ScAlO3 perovskite (Pnma) | DFT-HSE06 | lattice parameter a 5.212 Å | unit-cell edge length b 7.209 Å | length of lattice vector c 4.923 Å | volumetric mass density 4.306 g/cm3 | mean nearest-neighbor separation 1.923 Å | smallest interatomic separation 1.880 Å [experimental value: a = 5.232, b = 7.205, c = 4.937 Å (283 K, diffraction, on the paper's own axes), density 4.28 g/cm³ (perovskite)]
tetragonal InRh4Ca2Sb3 (P-4m2, no. 115), neutral Rh vacancy (site 2 of 3), cell size N_atoms = 30 | r²SCAN+SOC | density of states within about 0.4 eV of the Fermi energy 0.561 states/eV per atom
orthorhombic Co3Mn2Si (Cmmm, no. 65) | PBEsol+DMFT | largest lasting magnetic moment of any d shell in the paramagnetic regime 3.497 Bohr magnetons | largest unscreened (instantaneous) d-shell local moment 3.667 Bohr magnetons
hexagonal Mn3Ge (P6_3/mmc, no. 194) | PBEsol+DMFT | largest lasting magnetic moment of any d shell in the paramagnetic regime 1.558 Bohr magnetons | largest unscreened (instantaneous) d-shell local moment 2.435 Bohr magnetons | quasiparticle mass enhancement 1/Z 3.661
Ir4Ni (C2/m), Cu substituting for Ir, 1 in 24 | SG4 (remark: doubtful: it includes the strain energy of another functional's geometry) | substitution energy 0.39 eV
trigonal Zn2Pd2SrBa (P-3m1, no. 164), substitutional In on the Zn site, 1 out of 8 | BEEF-vdW | density of states within about 0.4 eV of the Fermi energy 0.449 states/eV per atom
tetragonal SnCuPd2 (P4/mmm, no. 123), substitutional Pb on the Sn site, 12.5% Pb doping | DFT-PBEsol | density of states within about 0.4 eV of the Fermi energy 0.412 states/eV per atom
ferroelectric lithium metaniobate, substitutional Ge on the Nb site, 1 out of 8 | SOGGA (remark: doubtful: it includes the strain energy of another functional's geometry) | substitution energy 6.05 eV
cubic AlCoTaLi (F-43m, no. 216), neutral Ta antisite on the Li site, 32-atom supercell, referenced to the pure elements | DFT-r2SCAN | formation energy 2.50 eV
tetragonal Al2RhTa (110) (P4/mmm, no. 123), 4.1 Å thick layer | SOGGA (remark: doubtful) | density of states within about 0.2 eV of the Fermi energy 0.610 states/eV per atom
rhombohedral Tl2Li5 (R-3m, no. 166), substitutional In on the Tl site, 1 out of 8 | WC | density of states within about 0.4 eV of the Fermi energy 0.353 states/eV per atom
2H-copper aluminum dioxide (P6_3/mmc, no. 194), substitutional Mn on the Al site, 1 out of 8 | DFT-PBEsol | cell spin magnetic moment 4 Bohr magnetons | largest local spin magnetic moment μ_spin 3.382 Bohr magnetons